Simulation summary

MgO (space group Fm-3m), at 4.5 GPa / PBE / volume 9.3 Å³ per atom [observed: MgO (Fm-3m) at ambient pressure: volume 9.35 Å³/atom (300 K, diffraction)]
CdSnS2 (space group R3m, no. 160) / PBEsol / volume 28.3 Å³ per atom
2H-Si, +2% isotropic strain within the (0001) plane / r²SCAN / volume 20.8 Å³ per atom [observed: unstrained Si (Fd-3m): volume 20.02 Å³/atom (298 K, diffraction)]
B1 RbCl / PBEsol+D3 / volume 35.2 Å³ per atom [observed: volume 35.60 Å³/atom (diffraction)]
GaBNP (space group P3m1), -3% biaxial strain in the (0001) plane / PBEsol / volume 11.1 Å³ per atom
ordered Ta0.25Nb0.75 (space group Fm-3m, no. 225) / PBE / volume 18.1 Å³ per atom
BGaP2 (space group P-4m2) / PBEsol / volume 15.5 Å³ per atom
fluorite CdF2 (space group Fm-3m, no. 225), +2.4% isotropic strain within the (001) plane / MS2 / volume 13.6 Å³ per atom [observed: unstrained CdF2 (Fm-3m): volume 13.03 Å³/atom (diffraction)]
InAlN2 (space group P3m1) / PBE+D3 / volume 13.0 Å³ per atom
zinc-blende InP (space group F-43m) / SevenNet-0 (machine-learned potential) / volume 26.4 Å³ per atom [observed: volume 25.27 Å³/atom (diffraction)]
B2NP (space group P-4m2, no. 115) / PBE / volume 8.8 Å³ per atom
SrAgTeF (space group P4/nmm, no. 129) / PET-OMAD-S (machine-learned potential) / volume 21.9 Å³ per atom
zinc-blende BP / PBEsol / volume 11.5 Å³ per atom [observed: volume 11.77 Å³/atom (diffraction)]
MgGeS3 (space group R-3) / LDA / volume 18.3 Å³ per atom
SrHgO2 (space group R-3m, no. 166) / PBEsol / volume 19.9 Å³ per atom [observed: SrHgO2 (P3221): volume 20.14 Å³/atom (diffraction)]
TiNb2CN2 (space group I4/mmm, no. 139) / r²SCAN / volume 10.6 Å³ per atom